Simulation summary

Calculations on the (11-20) PbCdSeTe surface in R3m, rhombohedral (film 8.7 angstroms in thickness) with HSE06@PBE yield a calculated minimum direct energy gap of 2.387 eV.
Calculations on the (0001) β-trisilicon tetranitride surface (film 5.8 angstroms in thickness) with HSE06@PBE yield a calculated minimum direct energy gap of 3.717 eV. As measured, bulk Si3N4 (cubic spinel, Fd-3m) has a band gap of 4.8 eV (powder, soft X-ray absorption and emission spectroscopy).
Calculations on a two-dimensional crystal of Ge3Si3P4As2 with PBE (remark: doubtful) yield an E_vac − E_VBM of 5.65 eV.
With PBE, we obtain for neutral antisite Te on the S sublattice (Te_S) (site 3 of 3) in MoVS3Te in P3m1, trigonal (24 atoms per supercell, pure elements as reference) (remark: doubtful: it includes the strain energy of another functional's geometry) a formation energy E_f of 1.34 eV.
With PBEsol, we obtain for the (11-20) AlBN2 surface in P3m1, trigonal (film 12.8 angstroms in thickness) an E_vac − E_VBM of 4.52 eV.
Calculations on HfSiO4 (hafnium(IV) silicate) in I41md, tetragonal with LDA yield a volume of 9.9 Å3/atom. In experiments on HfSiO4 (I41/amd), the volume is 10.73 Å³/atom (diffraction).
With PBEsol, we obtain for a (10-11) thin film of AlB2 (aluminium diboride) (~12 Å thick, outermost Al replaced by Mn) a net magnetic moment μ of 0.32 Bohr magnetons per atom.
With r2SCAN, we obtain for neutral antisite Cu on the P sublattice (CuP) in SrCuP (strontium copper phosphide) in P63/mmc, hexagonal (24-atom host supercell) an average nearest-neighbor outward relaxation at the defect site of 0.135 angstrom and a largest atomic shift in the host crystal of 0.135 angstrom.
With MACE-MPA-0 (machine-learned potential), we obtain for LaYTa2O8 (lanthanum yttrium tantalum oxide) in P2, monoclinic a B0 of 128 GPa.
With PBEsol, we obtain for the (100) K5Cl3Br2 surface in Immm, orthorhombic (film 9.0 angstroms in thickness) an average nearest-neighbour interatomic distance of 3.049 angstrom, a geometric slab thickness excluding atomic radii of 6.920 angstrom and a shortest interatomic distance of 3.006 angstrom.
Calculations on a two-dimensional crystal of Mo3Nb2VS12 (molybdenum niobium vanadium sulfide) with LDA (remark: doubtful: it includes the strain energy of another functional's geometry) yield an E_mix (reference: MoVS4 and MoNbS4 sheets of the same type) of 2.318 meV/atom.
Calculations on skippenite (Bi2Se2Te) with vdW-DF-cx yield a calculated Eg of 0.67 eV. Measurements on Bi2Se2Te (alloy, R-3m) find a band gap of 0.25 eV (ARPES at 10-80 K).
With HSE06@PBE, we obtain for the (11-20) wurtzite boron nitride surface (film 12.8 angstroms in thickness) a calculated Eg of 5.45 eV. In the lab, bulk BN (hexagonal, P63/mmc) shows a band gap of 5.95 eV.
With r2SCAN, we obtain for CsRbPdBrCl5 in Imm2 a ΔE_mix vs. F-43m CsRbPdCl6 and F-43m CsRbPdBr6 of 2.244 meV/atom.
With PET-OMAD-S (machine-learned potential), we obtain for the (11-20) Na4TlCl4Br surface in R-3m, rhombohedral (film 4.1 angstroms in thickness) a surface energy σ of 0.22 J/m2.
Calculations on α-aluminium with PBE+D3(BJ) yield an electronic density of states near the Fermi level (within about 0.4 eV) of 0.424 states/eV per atom.
With r2SCAN, we obtain for Ag2InGaTe4 (silver indium gallium telluride) in I-4, tetragonal a Debye temperature from elastic wave velocities of 174.7 K.
With LDA, we obtain for As replacing Si (AsSi) in Ti3Co3GeSi2 in P-62m, hexagonal (with 16.7% arsenic) a cell length a of 5.937 angstrom, a lattice constant c of 3.695 angstrom, an avg. dopant–NN distance (9 neighbors) of 2.487 angstrom and a per-atom volume change ΔV/V0 of 0.409 %.
Calculations on the (10-10) surface of MgZnSe2 in R-3m (6.6 Å film) with MACE-MPA-0 (machine-learned potential) yield a surface energy σ of 0.31 J/m2.
With PET-MAD-S 1.6 (machine-learned potential), we obtain for a neutral Cd interstitial (Cd_i) in Cd2Sn2SSe3 in R3m, rhombohedral (32 atoms per supercell, pure elements as reference) a formation energy E_f of 1.67 eV.
Calculations on RuCo3Si4 in R3 with PBEsol (remark: doubtful) yield an electronic density of states near the Fermi level (within about 0.4 eV) of 0.519 states/eV per atom and a spin polarization near the Fermi level of -22.34 %.
Calculations on a neutral Na vacancy (VNa) in NaLiTa2O6 (sodium lithium tantalum oxide) in R3, rhombohedral (40 atoms per supercell, pure elements as reference) with PET-OMat-S+D3(BJ) (machine-learned potential) yield a formation energy E_f of 4.10 eV.
Calculations on Si replacing Al (SiAl) (4-fold site) in Al2NP in R3m, rhombohedral (with 25% silicon) with PBEsol yield a cell length a of 3.414 angstrom, a lattice constant c of 17.22 angstrom, a ⟨dNN⟩ at the dopant site of 1.768 angstrom and a per-atom volume change ΔV/V0 of -3.101 %.
Calculations on the (010) LiPbOI surface in C2/m, monoclinic (film 4.1 angstroms in thickness) with HSE06@PBE yield a calculated minimum direct energy gap of 4.075 eV.